## orthorhombic C2N2Te3 in Pnma
PBEsol+D3(BJ) results
remark: doubtful
harmonic average of the effective mass of holes over crystal directions: 0.790 m_0

## C18H16N2O4 in P-1, at 4.5 GPa
r2SCAN+D3(BJ)-ATM results
remark: doubtful
harmonic average of the effective mass of holes over crystal directions: 3.177 m_0

## tetragonal Ga2MgSe4 in P-42m
r2SCAN results
remark: doubtful
harmonic average of the effective mass of holes over crystal directions: 0.842 m_0

## PNO2Cl6 in C2/m
rev-vdW-DF2 results
remark: doubtful
harmonic average of the effective mass of holes over crystal directions: 2.478 m_0

## Sb2Te3 in P21/m
r2SCAN+D3(BJ) results
harmonic average of the effective mass of holes over crystal directions: 0.459 m_0
median of the energy distribution of optical transitions: 1.603 eV
measured: Sb2Te3 (R-3m): hole mass = 0.34 m_e (lower valence band, pocket principal axis m2)

## monoclinic C22H18N4O6S2 in P21/c, +1.5% uniaxial strain along [100]
r2SCAN+D3(BJ)-ATM results
remark: doubtful
harmonic average of the effective mass of holes over crystal directions: 4.868 m_0

## orthorhombic BaNb2O6 in Pbcn
r2SCAN results
harmonic average of the effective mass of holes over crystal directions: 2.894 m_0

## orthorhombic NiO3Se in Pnma, -4.5% biaxial strain in the (001) plane
HSE06 results
remark: not the ground state
harmonic average of the effective mass of holes over crystal directions: 2.610 m_0
maximum atom-resolved spin moment: 1.755 Bohr magnetons
strain-induced change in total energy: 27.36 meV/atom
mean in-plane stress (negative in compression): -9.459 GPa
measured: unstrained NiO3Se (Pnma): ordered moment = 2.11 μB (for Ni, 2.3 K, neutron powder diffraction)

## rhombohedral LaO3Y in R-3, +0.75% biaxial strain in the (11-20) plane
PBEsol results
remark: doubtful
harmonic average of the effective mass of holes over crystal directions: 1.468 m_0

## orthorhombic Li3NbS2Se2 in Cmm2, -0.8% biaxial strain in the (100) plane
HSE06 results
remark: doubtful
harmonic average of the effective mass of holes over crystal directions: 1.752 m_0

## triclinic C22H10Cl4N2 in P-1, at 4 GPa
rVV10 results
remark: doubtful
harmonic average of the effective mass of holes over crystal directions: 1.436 m_0

## ZrS2 in P63mc, +1% biaxial strain in the (0001) plane
LDA results
harmonic average of the effective mass of holes over crystal directions: 0.835 m_0

## triclinic CuLu3O6 in P-1, +1.5% uniaxial strain along [010]
PBEsol results
remark: doubtful
harmonic average of the effective mass of holes over crystal directions: 1.286 m_0

## LuHI2 in P63/mmc
LDA results
harmonic average of the effective mass of holes over crystal directions: 1.272 m_0

## 21R-SiC in R3m, at 8 GPa
PBEsol results
harmonic average of the effective mass of holes over crystal directions: 0.642 m_0
measured: SiC (α, hexagonal, P63mc) at ambient pressure: hole mass = 1 m_e

## C28H22O2S4 in P21/c, at 1.5 GPa
SCC-DFTB+LJ (tight binding) results
harmonic average of the effective mass of holes over crystal directions: 3.065 m_0